DFT results

Calculations on tetragonal Ru2Si3 (P-4c2, tetragonal) with TPSSh yield a calculated band gap of 0.89 eV. When it is measured, the band gap is 0.44 eV (tetragonal (high-temperature), high-temperature phase, from resistivity, resistivity vs temperature).
Calculations on Ba2Ca2Sn2AsP3 (Cm, monoclinic) with HSE06 hybrid DFT yield a calculated band gap of 1.14 eV.
Calculations on a (010)-oriented surface of Co5NiGa6 (Cmmm, orthorhombic) (18.1 Å film) with HISS yield a calculated band gap of 0.00 eV.
With HISS, we obtain for Co (P6/mmm) a calculated band gap of 0.00 eV. When Co (P63/mmc) is measured, the band gap is 0 eV (a metal, no gap).
With vdW-DF-cx, we obtain for Ti3Pt (Pm-3n, cubic) a calculated band gap of 0.00 eV. Experimentally, Ti3Pt (Pm-3n) has a band gap of 0 eV (A15, a metal, no gap).
With DFT (PBEsol), we obtain for a (11-20)-oriented surface of RuCo3 (P-6m2, hexagonal) (5.1 Å film) a calculated band gap of 0.00 eV.
With GW (G₀W₀@r²SCAN), we obtain for the (11-20) surface of TlO3Cl (R3m) (6.0 Å film) a calculated band gap of 7.54 eV.
With DFT (PBEsol), we obtain for a (110)-oriented surface of Pd8AgGa2 (C2/m, monoclinic) (7.6 Å film) a calculated band gap of 0.00 eV.
Calculations on a (11-20)-oriented surface of WC-type RuB (7.1 Å film) with r²SCAN+SOC yield a calculated band gap of 0.00 eV.
Calculations on a (100)-oriented surface of Ni5Ge (C2/m, monoclinic) (14.7 Å film) with r²SCAN+rVV10 yield a calculated band gap of 0.00 eV.
Calculations on NbVO5 (Pmn21, orthorhombic) with rVV10 yield a calculated band gap of 1.67 eV.
With GFN1-xTB (tight binding), we obtain for TaNbW6S12Se4 (Imm2, orthorhombic) a calculated band gap of 0.00 eV.
Calculations on a (11-20)-oriented surface of ZnTe (P6422, hexagonal) (5.0 Å film) with HSE06 hybrid DFT yield a calculated band gap of 1.89 eV. In experiments on bulk ZnTe (cubic, F-43m), the band gap is 2.25 eV (300 K).
Calculations on La2NTe (P4/nmm, tetragonal) with DFT (PBEsol) yield a calculated band gap of 0.00 eV.
With HSE06 hybrid DFT, we obtain for a (010)-oriented surface of MnRh6Al5 (Cmmm, orthorhombic) (12.6 Å film) a calculated band gap of 0.00 eV.
Calculations on NbTe2 (Cm, monoclinic) with HSE06+D3(BJ) yield a calculated band gap of 0.00 eV. In experiments on NbTe2 (C2/m), the band gap is 0 eV (a metal, no gap).
Calculations on CrIr (Cmmm) with HSE06 hybrid DFT yield a calculated band gap of 0.00 eV.
With r²SCAN+rVV10, we obtain for a (11-20)-oriented surface of Ru3Ir2Ni (P3m1, trigonal) (4.0 Å film) a calculated band gap of 0.00 eV.
With HSE06 hybrid DFT, we obtain for Ba2HfNbO6 (Fm-3m, cubic) a calculated band gap of 0.00 eV.
Calculations on FeCo5Au2N2 (I4/mmm, tetragonal) with DFT (PBEsol) yield a calculated band gap of 0.00 eV.
Calculations on a (100)-oriented surface of Cs2NiCl5 (I4mm, tetragonal) (14.4 Å film) with HSE06 hybrid DFT yield a calculated band gap of 1.83 eV.
With HSE06 hybrid DFT, we obtain for a (100)-oriented surface of Sc2Co2Si (Immm, orthorhombic) (7.5 Å film) a calculated band gap of 0.00 eV.
With HSE06 hybrid DFT, we obtain for BaAl2Ge2 (Fmmm) a calculated band gap of 0.00 eV.
Calculations on a (110)-oriented surface of LaPt3Al2 (Cmcm, orthorhombic) (12.7 Å film) with HSE06 hybrid DFT yield a calculated band gap of 0.00 eV.
Calculations on MgAs3P (Pc, monoclinic) with DFT (PBEsol) yield a calculated band gap of 0.00 eV.
Calculations on a (11-20)-oriented surface of Si5C3 (P3m1, trigonal) (7.9 Å film) with HSE03 yield a calculated band gap of 0.00 eV.
With DFT (PBEsol), we obtain for Pd4S (P-421c, tetragonal) a calculated band gap of 0.00 eV.
Calculations on δ-Pd2Al3 with r²SCAN+rVV10 yield a calculated band gap of 0.00 eV.
With GW (G₀W₀@HSE06), we obtain for Ti2FePtSb2 (I-42d, tetragonal) a calculated band gap of 1.07 eV.
With QSGW, we obtain for B4AsP3 (P-43m) a calculated band gap of 2.01 eV.
With HSE06 hybrid DFT, we obtain for a (001)-oriented surface of Rb (I4/mmm, tetragonal) (10.7 Å film) a calculated band gap of 0.00 eV. Experiment gives bulk Rb (Im-3m) a band gap of 0 eV (a metal, no gap).
Calculations on TiCoAl (Cmcm, orthorhombic) with r2SCAN meta-GGA yield a calculated band gap of 0.00 eV.